DFT results

## orthorhombic TiPtSi2 (space group Pmc21, orthorhombic), (010) surface, 14.0 Å film
PBE results
average distance from each atom to its closest neighbor: 2.423 angstrom
distance between the top and bottom atomic planes of the slab: 13.49 angstrom
smallest interatomic separation: 2.363 angstrom

## γ-ZnCl2, atomically thin sheet, 5 layers
PBE+D3 results
ionisation energy: 7.66 eV

## monoclinic Ga5AlN6 (space group Cm, monoclinic), neutral Cu_{i} center, 36-atom cell, from the pure elements
PBE results
remark: doubtful: it includes the strain energy of another functional's geometry
defect formation energy: 6.65 eV

## hexagonal LiIO3 (space group P63, hexagonal), W_{I} center, 1 in 6
LDA results
remark: doubtful: the moment doesn't fit the electron count, so bands are partly filled on this k-mesh
net μ_spin per cell: 0.809 μ_B
maximum site-projected spin moment: 0.089 μ_B

## zinc-blende InBi, (110) surface, 11.9 Å film
MACE-MPA-0 (machine-learned potential) results
surface energy: 0.27 J m⁻²

## rhombohedral BiGaCS (space group R3m, rhombohedral), atomically thin sheet, 2 layers
PBE+D3(BJ) results
calculated minimum vertical band gap: 0.273 eV

## monoclinic ZnAl6SiN8 (space group Pm, monoclinic), neutral Zn_{N} center (site 5 of 6), 32-atom cell
r2SCAN results
calculated largest eigenvalue gap in the neighborhood of the Fermi level: 1.516 eV
calculated occupied-unoccupied gap: 0.628 eV

## orthorhombic ordered RuP0.5As0.5 (space group Pmc21, orthorhombic)
PBE results
average volume per atom: 14.7 Å^3/atom

## B1 HfC, neutral V_{Hf} center, 32-atom cell
SCAN results
density of states within about 0.4 eV of the Fermi energy: 0.228 states/eV per atom

## orthorhombic ordered Mg0.2Zn0.8S (space group Imm2, orthorhombic)
HSE06@PBE results
calculated minimum vertical band gap: 3.480 eV

## RbKBrI (space group P4/mmm), (110) surface, 7.1 Å film
PBE+D3(BJ) results
electron affinity: 1.67 eV

## α-YAl3, (0001) surface, 4.6 Å film
r2SCAN results
density of states within about 0.2 eV of the Fermi energy: 0.337 states/eV per atom

## rhombohedral Sc4O3Se3 (space group R32, rhombohedral)
PBE results
elastic constant C33: 149.9 GPa
elastic constant C44: 40.80 GPa
highest phonon frequency at q = 0 for the cell used in the calculation: 390.5 1/cm
isotropic Poisson ratio (VRH): 0.330
aggregate compressional wave velocity VP: 5.919 km s⁻¹
polycrystalline shear wave velocity: 2.983 km s⁻¹

## trigonal PtSeTe (space group P3m1, trigonal), (11-20) surface, 11.8 Å film
LDA results
density of states within about 0.2 eV of the Fermi energy: 0.420 states/eV per atom

## ilmenite-type LiNbO3 (space group R-3), neutral Nb interstitial, 40-atom cell
PBEsol results
calculated largest eigenvalue gap in the neighborhood of the Fermi level: 1.914 eV
calculated occupied-unoccupied gap: 0.087 eV
observed: undoped LiNbO3 (R3c): band gap = 3.95 eV (optical absorption)

## TaNbW2S8, sheet
PET-MAD-S 1.6 (machine-learned potential) results
ΔE_mix vs. isostructural 2D NbWS4 and 2D TaWS4: -0.424 meV per atom

## trigonal WSiC2 (space group P3m1, trigonal), (11-20) surface, 6.2 Å film
optB86b-vdW results
electron affinity: 4.74 eV

## rhombohedral InAlO3 (space group R3c, rhombohedral)
r2SCAN results
calculated energy gap: 3.10 eV

## rhombohedral InGaO3 (space group R3c, rhombohedral), (11-20) surface, 7.9 Å film
MACE-MPA-0 (machine-learned potential) results
surface energy: 1.09 J m⁻²

## rhombohedral In2SbBi (space group R3m, rhombohedral), (11-20) surface, 7.2 Å film
PBE results
ionisation energy: 4.38 eV

## CsRbGe2Br6 (space group Pm), neutral Ge interstitial, 30-atom cell, from the pure elements
PBEsol results
defect formation energy: 1.33 eV

## rhombohedral EuAg4Sb2 (space group R-3m, rhombohedral)
PBE results
remark: doubtful
density of states within about 0.4 eV of the Fermi energy: 0.555 states/eV per atom
spin polarization near EF: 70.02 %

## zinc-blende CdSe
PET-OMat-S (machine-learned potential) results
average volume per atom: 29.9 Å^3/atom
observed: CdSe (P63mc): volume = 28.05 Å³/atom (diffraction)

## orthorhombic ordered Ge0.5Si0.5O2 (space group Cmmm, orthorhombic), (010) surface, 15.3 Å film
HSE03 results
calculated energy gap: 3.81 eV

## Zr2MoRh3 (space group R-3m), neutral Zr vacancy, 24-atom cell
PBE results
remark: doubtful: the average over energy may be far from the value at the Fermi level itself, and can even change the other way
density of states within about 0.4 eV of the Fermi energy: 0.875 states/eV per atom

## beta-GaS, atomically thin sheet, 3 layers
LDA results
electron affinity: 4.26 eV

## HfZrTiSiO8 (space group I-4m2)
MACE-MPA-0+D3(BJ) (machine-learned potential) results
elastic constant C44: 53.11 GPa
highest phonon frequency at q = 0 for the cell used in the calculation: 924.3 1/cm
mixing energy relative to HfZrSi2O8 and HfZrTi2O8 in the I-4m2 structure: 3.239 meV per atom

## L21 NbRu2Al, (110) surface, 4.3 Å film
r2SCAN results
workfunction: 4.61 eV

## β-Si3N4 (space group P63/m, hexagonal), (0001) surface, 5.9 Å film
non-SCC DFTB (tight binding) results
surface energy: 1.60 J m⁻²
observed: Si3N4 (phase not stated): mean surface energy = 1.8 J/m² (powder, clean, not oxidised)

## cubic Pt2CuZn (space group Fm-3m, cubic)
PBEsol results
formation energy: -0.36 eV per atom

## rutile IrO2
PBE results
cell parameter a: 4.526 angstrom
lattice parameter c: 3.176 angstrom
crystallographic density Dx: 11.44 g cm⁻³
average distance from each atom to its closest neighbor: 1.974 angstrom
smallest interatomic separation: 1.974 angstrom
observed: a = 4.517, c = 3.159 Å (powder, from Ir-Ir distances fitted to Ir L3-edge EXAFS), density = 11.7 g/cm³

## cubic ordered ZnTe0.25S0.75 (space group P-43m, cubic), I_{Te} center, 1 in 4
PBE results
cell parameter a: 5.651 angstrom
average distance from the dopant site to its 4 nearest neighbors: 2.805 angstrom
relative change in mean atomic volume: 1.113 %